Calculated properties

Within sX-LDA, wurtzite CdTe (space group No. 186) (ε_[0001] = +0.5%, uniaxial) is found to have a theoretical VBM–CBM gap of 1.3 eV. When CdTe (P63mc) is measured, the band gap is 1.47 eV (film, UV-Vis absorption). Within HISS, Ag<sub>2</sub>Al<sub>3</sub>Sr (space group No. 191) is found to have a theoretical VBM–CBM gap of 0.0 eV. Within DFT-r2SCAN, CsCl-type RuSc is found to have a theoretical VBM–CBM gap of 0.0 eV. Within DFT-HSE06, AlSiTi<sub>2</sub> (space group No. 123) is found to have a theoretical VBM–CBM gap of 0.0 eV. S<sub>3</sub>Se<sub>5</sub>Sn<sub>3</sub>Ti (space group No. 156) (ε_[1-100] = +1.6%, uniaxial) was studied in rVV10 (remark: doubtful: the cells may differ in a second way, such as a distortion that only some of them made, so their differences needn't come from the stated change), where its theoretical VBM–CBM gap equals 0.3 eV. Within evGW@r2SCAN, LiNaRb<sub>2</sub>Se<sub>2</sub> (space group No. 115) (with the lattice vectors of Rb<sub>2</sub>NaLiS<sub>2</sub>) is found to have a theoretical VBM–CBM gap of 5.0 eV. AlNi<sub>3</sub>YZn (space group No. 10) was studied in HSE12s+SOC, where its theoretical VBM–CBM gap equals 0.0 eV. Within RS-DDH+SOC, HfZrSi4C6 (space group Cm) is found to have a theoretical VBM–CBM gap of 1.1 eV. Within HISS, Ba<sub>2</sub>LuO<sub>6</sub>W (space group No. 12) is found to have a theoretical VBM–CBM gap of 0.0 eV. Within DFT-HSE06, MgMn<sub>2</sub>Sc<sub>3</sub> (space group No. 123) (with the lattice vectors of MgSc<sub>3</sub>Ru<sub>2</sub>) is found to have a theoretical VBM–CBM gap of 0.0 eV. Within DFT (LDA), Rh<sub>2</sub>SiZn (space group No. 123) (with the lattice vectors of Rh<sub>2</sub>ZnAl) is found to have a theoretical VBM–CBM gap of 0.0 eV. Within DFT-HSE06, BaSbAsBi (space group Cm) is found to have a theoretical VBM–CBM gap of 0.4 eV. Within DFT-HSE06, GeNNa (space group No. 186) is found to have a theoretical VBM–CBM gap of 2.7 eV. C<sub>2</sub>TaY (space group No. 166) was studied in DFT-PBEsol, where its theoretical VBM–CBM gap equals 0.0 eV. ordered Ba<sub>0.5</sub>Sr<sub>0.5</sub>O<sub>2</sub> (space group No. 65) was studied in DSH, where its theoretical VBM–CBM gap equals 6.2 eV. Within DFT-r2SCAN, GeNi (space group No. 129) (-1.5% biaxial strain parallel to (110)) is found to have a theoretical VBM–CBM gap of 0.0 eV. Within DD-RSH-CAM+SOC, KMgRbSe<sub>4</sub>Zn<sub>2</sub> (space group No. 8) is found to have a theoretical VBM–CBM gap of 3.6 eV. Cu3Sn (space group P63/mmc) (+3% biaxial strain in the (11-20) plane) was studied in HISS, where its theoretical VBM–CBM gap equals 0.0 eV. Measurements on unstrained Cu3Sn (phase not stated) find a band gap of 0 eV (a metal, no gap). CaCdMg<sub>2</sub>O<sub>4</sub> (space group No. 65) (+1.5% biaxial strain parallel to (001)) was studied in DFT-HSE06, where its theoretical VBM–CBM gap equals 3.6 eV. Ge<sub>4</sub>SeSn<sub>2</sub>Te<sub>5</sub> (space group No. 156) was studied in HISS, where its theoretical VBM–CBM gap equals 0.6 eV. Within r2SCAN-L, AsCuSeSn (space group No. 160) (with the lattice vectors of CuGeAsSe) is found to have a theoretical VBM–CBM gap of 0.0 eV. Within r2SCAN-L, β-MnNi (ε_[110] = +1.6%, uniaxial) is found to have a theoretical VBM–CBM gap of 0.0 eV. When unstrained MnNi (L1_0, P4/mmm) is measured, the band gap is 0 eV (a metal, no gap). Within HSE12s, Ga4PSb3 (space group P-4m2) is found to have a theoretical VBM–CBM gap of 0.8 eV. Within HISS, Br<sub>2</sub>ILa (space group No. 63) (remark: doubtful: it relaxed to a cell whose proportions differ from the given one's by over 8%) is found to have a theoretical VBM–CBM gap of 3.8 eV. Within rSCAN, InGaN2 (space group I-42d) is found to have a theoretical VBM–CBM gap of 0.8 eV. When In0.5Ga0.5N (alloy, wurtzite, P63mc) is measured, the band gap is 1.75 eV (film, 295 K, optical absorption). Within DFT-r2SCAN, IO<sub>3</sub>Rb (space group No. 31) (with the lattice vectors of CsIO<sub>3</sub>) is found to have a theoretical VBM–CBM gap of 3.5 eV. In experiments on unstrained IO3Rb (R3m), the optical gap is 4.0 eV (at an unstated temperature). Within DFT-HSE06, Al<sub>2</sub>GaN<sub>2</sub>P (space group No. 156) (-2.25% uniaxial deformation along [11-20], cell otherwise fixed) is found to have a theoretical VBM–CBM gap of 0.0 eV. Within DFT-PBEsol, RbYS2 (space group R-3m) is found to have a theoretical VBM–CBM gap of 2.2 eV. In the lab, RbYS2 (R-3m) shows a band gap of 4.04 eV (doped, band edge in photoluminescence excitation). Sc<sub>2</sub>Se<sub>3</sub> (space group No. 62) was studied in DFT-PBEsol (remark: doubtful: the gap is so narrow that the bands may be crossed or inverted), where its theoretical VBM–CBM gap equals 0.1 eV. Measurements on Sc2Se3 (Fddd) find a band gap of 2.13 eV. Within PBEsol0, Cd<sub>3</sub>Se<sub>2</sub>Te<sub>4</sub>Zn<sub>3</sub> (space group No. 8) is found to have a theoretical VBM–CBM gap of 1.7 eV. Within DSH, As<sub>3</sub>Be<sub>2</sub>PSn<sub>2</sub> (space group No. 5) (+3% biaxial strain parallel to (001)) is found to have a theoretical VBM–CBM gap of 1.3 eV. Within DFT-HSE06, K4Ga3BC4 (space group Imm2) is found to have a theoretical VBM–CBM gap of 0.5 eV.